formula & space group & case & experiment & theory & remark & top optical phonon [cm-1] \\
\hline
B19 IrW & Pmma & +0.8% biaxial strain in the (001) plane & - & r2SCAN meta-GGA & without LO-TO splitting & 185 \\
HfMgN2 & R-3m & at 7.5 GPa & - & r2SCAN meta-GGA & without LO-TO splitting & 691 \\
AsTi & P4/nmm & - & - & HSE06 hybrid DFT & without LO-TO splitting & 275 \\
GaIrMn & I4mm & - & - & PET-OMat-S (machine-learned potential) & not the ground state; without LO-TO splitting & 265 \\
AuLaSb & P3m1 & - & - & r2SCAN meta-GGA & without LO-TO splitting & 155 \\
SrMgZnGa2 & I-4m2 & - & - & r2SCAN meta-GGA & without LO-TO splitting & 247 \\
P2S3 & Pnma & - & - & r²SCAN+D3(BJ) & without LO-TO splitting & 530 \\
Al2In2N7Sc3 & R-3m & +1% biaxial strain in the (0001) plane & - & PET-OMat-S (machine-learned potential) & without LO-TO splitting & 638 \\
C5Mo2Si2Ti & P3m1 & - & - & HSE06 hybrid DFT & without LO-TO splitting & 812 \\
ILaN2Th & P21/m & at 1 GPa & - & HISS+SOC & without LO-TO splitting & 634 \\
IrMnNiV & Pmmm & +2% uniaxial strain along [100] & - & MACE-MPA-0 (machine-learned potential) & without LO-TO splitting & 251 \\
Al4As3InNP & Cm & - & - & GFN1-xTB (tight binding) & without LO-TO splitting & 523 \\
Al5Mn & P-62m & +1.5% biaxial strain in the (0001) plane & - & r2SCAN meta-GGA & without LO-TO splitting & 414 \\
AlGaSeTe3Zn & P1 & - & - & HSE12 & without LO-TO splitting & 344 \\
AsBSi2 & I-42d & -0.75% biaxial strain in the (001) plane & - & HSE06 hybrid DFT & without LO-TO splitting & 781 \\
C11b PdTi2 & - & +1.5% biaxial strain in the (110) plane & - & PET-MAD-S 1.6 (machine-learned potential) & without LO-TO splitting & 306 \\
CaGa2In & Cmcm & - & - & SevenNet-0 (machine-learned potential) & without LO-TO splitting & 169 \\
Ca4MgPd4Zn & C2/m & - & - & PET-OMat-S (machine-learned potential) & without LO-TO splitting & 285 \\
PSeTi & Immm & on the lattice of ZrPSe & - & r2SCAN meta-GGA & without LO-TO splitting & 268 \\
RuTi3 & Immm & - & - & GGA-PBEsol & without LO-TO splitting & 289 \\
Ba2O4Pd & Cmmm & - & - & GGA-PBEsol & without LO-TO splitting & 481 \\
Mg2SeTe & P3m1 & - & - & vdW-DF3-opt2 & without LO-TO splitting & 291 \\
Ti2NiAl3 & R-3m & on the lattice of Ti2PdAl3 & - & HSE06 hybrid DFT & doubtful: a missing or small moment may come from starting with too little spin, or none; without LO-TO splitting & 495 \\
H4KMgRb & I4mm & - & - & PBEsol+D4 & without LO-TO splitting & 1144 \\
Pb2SnSTe2 & P3m1 & -1.6% biaxial strain in the (0001) plane & - & r2SCAN meta-GGA & without LO-TO splitting & 180 \\
Pt2AuCu & P4mm & - & - & GGA-PBEsol & without LO-TO splitting & 222 \\
AlCTi2 & R3m & - & - & GGA-PBEsol & without LO-TO splitting & 668 \\
Y2O2Te & I4/mmm & at 10 GPa & - & r2SCAN meta-GGA & without LO-TO splitting & 567 \\
AlB2 & P6/mmm & +0.5% uniaxial strain along [0001] & unstrained AlB2 (hexagonal AlB2-type, P6/mmm): highest zone-centre phonon = 980 cm⁻¹ (Raman scattering) & HISS & without LO-TO splitting & 1042 \\
Br3CsPb & R-3c & +3% biaxial strain in the (0001) plane & - & DFT-LDA & doubtful: it relaxed to a cell whose proportions differ from the given one's by over 8%; without LO-TO splitting & 160 \\
AlCdGaSSe3 & P1 & +2% biaxial strain in the (001) plane & - & GGA-PBEsol & without LO-TO splitting & 406 \\
BeGe2MgP4 & I-4 & -2% biaxial strain in the (110) plane & - & PET-OMAD-S (machine-learned potential) & without LO-TO splitting & 556 \\